Calculated properties

| crystal | symmetry | system | lab value | theory | result |
|---|---|---|---|---|---|
| SnP2S6 | R3 | - | - | r2SCAN+rVV10 | V/N 22.6 A^3/atom |
| CeCrFeB6 | Imm2 | - | - | r²SCAN | modulus of rigidity (G) 192 GPa; elastic modulus 440 GPa |
| Cs3MnBr5 | P63/mcm | - | Cs3MnBr5 (I4/mcm): volume = 39.83 Å³/atom (diffraction) | r2SCAN+rVV10 | V/N 35.7 A^3/atom |
| cadmium sulfate | Cmcm | - | - | r2SCANh | magnetization M 0.00 μB per atom |
| CrTiO4 | Pmn21 | element: Li | - | r2SCAN+U | average lithium insertion voltage 3.91 V; interstitial lithium storage capacity 80 mAh/g |
| Cs3Ag3Bi2 | R-3m | - | - | r2SCAN+rVV10 | crystal density 6.34 g/cm^3; decomposition energy ΔEd (compound minus competing phases) 15 meV atom⁻¹; E_coh 2.45 eV atom⁻¹ |
| Rb2PbMgF6 | Fm-3m | - | - | HSE06 | magnetization M 0.00 μB per atom |
| Rb2FeCl4 | Fmmm | - | - | r2SCAN+U+rVV10 | ΔHf -1.84 eV atom⁻¹ |
| lutetium oxyhydroxide | Pmn21 | - | - | r2SCAN+D4 | magnetization M 0.00 μB per atom |
| Li3Ni2MnO6 | C2 | - | - | r2SCAN+U | ΔHf -1.78 eV atom⁻¹ |
| Ba2ZnO3 | Cmcm | - | - | r²SCAN | ΔHf -2.27 eV atom⁻¹ |
| Gd3Ni2 | Cmcm | - | Gd3Ni2 (C2/m): net moment = 4.2 μB/atom (at 5 K, by magnetisation, on a polycrystal) | PBE | magnetization M 0.00 μB per atom |
| CsNaHfTe3 | C2/c | - | - | r2SCAN+rVV10 | bulk modulus B0 21 GPa |
| HgB2S4 | I-4 | - | - | HSE06 | calculated minimum vertical gap between the valence and conduction bands 3.11 eV |
| PrPtIn | Pnma | - | - | PBE | V/N 23.8 A^3/atom |
| Li6Cu2Zn3O8 | Pmm2 | - | - | r²SCAN | magnetization M 0.00 μB per atom |